Simulation summary

Formula  Space group  Case  measured  Functional  Remark  Result
Re$_{2}$B  #140  -  -  LDA  -  energy of formation -0.19 eV/atom
Ga$_{4}$SbAs$_{3}$  #215  neutral $\mathrm{Va_{As}}$ defect, cell size N$_{atoms}$ = 32  -  PBEsol  -  mean outward shift of the defect site's first shell of neighbours -0.397 Å; largest shift of a host atom 0.620 Å
PdNiGe2  Pmn21  -  -  PET-OMat-S (machine-learned potential)  -  volume 15.2 Å³/atom
Y$_{2}$Ni$_{2}$BiSb  #160  -  -  PBE  doubtful: the gap is so narrow that the bands may be inverted  hole mass (harmonic mean over directions) 0.204 m_e
CuBiOTe  P4/nmm  neutral Te vacancy, 32-atom cell, from the pure elements  -  PBEsol  -  defect formation energy 2.27 eV
MgZn$_{2}$O$_{3}$  #146  -  -  PBEsol  -  lattice constant a 5.627 Å; lattice constant c 15.51 Å
Sn$_{2}$Se$_{3}$S  #166  -  -  PBE  -  transverse speed of sound in a polycrystal 1.990 km/s; elastic Debye temperature 218.3 K
4H-germanium  -  -  a = 3.99, c = 13.107 Å (4-layer polytype, powder X-ray diffraction refinement)  r2SCAN  -  lattice constant a 4.004 Å; lattice constant c 13.14 Å